crystal, symmetry, case, theory, result, observed
AlF₆Ni, No. 2, -, r2SCAN+U, largest site-resolved magnetic moment 0.96 Bohr magnetons; saturation magnetic polarisation Js 0.14 T, -
HgKP, No. 194, -, HSEsol, calculated band gap 0.00 eV, -
cubic BaFeO₃, -, -, r2SCAN+U, "largest site-resolved magnetic moment 3.60 Bohr magnetons; saturation magnetic polarisation Js 0.75 T; Fermi-level spin polarization magnitude 63 %; lowest energy among non-FM spin configurations, referenced to FM 82 meV per magnetic atom", "saturation moment per atom = 0.7 μB (cubic perovskite, powder, in a saturating field, magnetisation)"
Cu₂LaO₄Sr, No. 139, -, GGA-PBE, formation energy from the elements -1.94 eV per atom, -
MnThI6, R3, -, r2SCAN+U, D_calc 4.90 g cm⁻³; energy above the convex hull of competing phases 2 meV/atom, -
antifluorite Li2Se, Fm-3m, start: r²SCAN, G₀W₀@r2SCAN, minimum direct gap from r²SCAN-based G₀W₀ 5.46 eV; smallest vertical gap minus band gap by single-shot GW on r2SCAN orbitals 0.51 eV, -
scheelite-type H₄NO₄Re, -, -, r2SCAN+rVV10, D_calc 4.12 g cm⁻³; energy above the convex hull of competing phases -30 meV/atom; atomisation energy per atom 4.50 eV per atom, density = 3.97 g/cm³
CrMg₃S₄, No. 140, -, r2SCANh, calculated band gap 0.34 eV, -
O₂S₃Sb₂Sr₂, No. 15, -, r²SCAN, formation energy from the elements -1.72 eV per atom, -
Pb2LuSbO6, C2, -, r2SCAN+rVV10, calculated direct band gap 3.10 eV, -
Na5AuSb2, R-3m, -, r²SCAN, calculated band gap 0.55 eV, -
LuO₃Sb, No. 62, -, r²SCAN, net spin moment 0.00 μ_B/atom, -
seleninyl bromide, No. 2, -, r²SCAN, V/N 29.5 A^3/atom, -
silver hexachlororhenate, No. 148, -, HSE06+D3, net spin moment 0.00 μ_B/atom, -
Tl2Ag2TeS, Pmc21, -, HSE, calculated band gap 1.23 eV, -
cobalt metaborate, No. 82, -, PBEsol+U+V (U and V by linear response), maximum local magnetic moment (PBEsol+U+V) 2.56 Bohr magnetons, -
Cr₂O₆Re, No. 136, -, HSE, HSE06 band gap 1.36 eV, -
Fe₂O₆W, No. 141, -, GGA-PBE, V/N 25.2 A^3/atom, Fe2O6W (Pbcn): volume = 10.59 Å³/atom (diffraction)
alpha-triphosphorus pentanitride, No. 15, -, r²SCAN, V/N 12.3 A^3/atom, P3N5 (Imm2): volume = 9.25 Å³/atom (diffraction)
Ba3Fe2TeO9, P63/mmc, -, r2SCAN+U, V/N 13.7 A^3/atom, -
Co3Cr5O12, R3, -, GGA-PBE, formation energy from the elements -1.60 eV per atom, -
KMn₂NS, No. 107, -, r2SCAN+rVV10, calculated direct band gap 1.16 eV, -
Al₃N₅ZnZr, No. 160, -, r²SCAN, formation energy from the elements -1.41 eV per atom, -
CdSSe, No. 198, -, r²SCAN, D_calc 5.37 g cm⁻³; energy above the convex hull of competing phases 75 meV/atom; atomisation energy per atom 2.65 eV per atom, -
AuCs₂CuS₂, No. 12, -, HSE, calculated direct band gap 2.92 eV, -
IrReTa, No. 194, -, r²SCAN, D_calc 19.93 g cm⁻³; energy above the convex hull of competing phases 305 meV/atom; atomisation energy per atom 7.81 eV per atom; DOS at the Fermi level 0.82 per eV per atom, -
Ba₂FeO₄, No. 64, "double counting: following, kelvin: 600", PBEsol+DMFT at 600 K, proportion of states on the magnetic ions at that gap's poorer edge 45 %, -
Cu₂Mn₅O₁₂, No. 2, -, GGA-PBE, "largest site-resolved magnetic moment 2.37 Bohr magnetons; saturation magnetic polarisation Js 0.17 T; lowest energy among non-FM spin configurations, referenced to FM -9 meV per magnetic atom", -
CaS₄SnSr, No. 40, -, HSE, calculated band gap 3.61 eV, -
Cs₃F₄S₂Sb, No. 1, -, DD-r2SCANH with spin-orbit coupling, DD-r2SCANH minimum direct gap minus fundamental gap 0.00 eV, -
BaGaSiH, P-3m1, -, DD-RSH-CAM with spin-orbit coupling, calculated band gap 0.12 eV, -
O₆RuScSr₂, No. 14, -, r2SCAN+rVV10, D_calc 5.52 g cm⁻³; energy above the convex hull of competing phases -77 meV/atom; atomisation energy per atom 6.03 eV per atom, -